{"formula": "Ba₂Cu₃O₅", "sg": "Cmmm", "xc": "DFT-r2SCAN", "volume [Å3/atom]": 14.9}
{"formula": "Co₃TeO₆", "sg": "C2/c", "xc": "r2SCAN+U", "volume [Å3/atom]": 11.3, "lab value": "volume = 11.28 Å³/atom (292 K, diffraction)"}
{"formula": "Li₆OsN₄", "sg": "P4₂/nmc", "case": "spin polarization neglected", "xc": "DFT-r2SCAN", "volume [Å3/atom]": 9.7}
{"formula": "ReRh2Pt2", "sg": "I4/mmm", "xc": "DFT-r2SCAN", "volume [Å3/atom]": 14.5}
{"formula": "BaSi2-type BaGe₂", "xc": "HSEsol", "volume [Å3/atom]": 29.3, "lab value": "BaGe2 (I41/amd): volume = 27.76 Å³/atom (diffraction)"}
{"formula": "Ca₂In", "sg": "Pnma", "xc": "DFT-r2SCAN", "volume [Å3/atom]": 32.1, "lab value": "volume = 32.53 Å³/atom (diffraction)"}
{"formula": "UNi₂Ge₂", "sg": "I4/mmm", "xc": "DFT-r2SCAN", "volume [Å3/atom]": 16.1, "lab value": "volume = 15.96 Å³/atom (diffraction)"}
{"formula": "Ba2(CN2)Cl2", "sg": "C2/m", "xc": "DFT-r2SCAN", "volume [Å3/atom]": 24.9}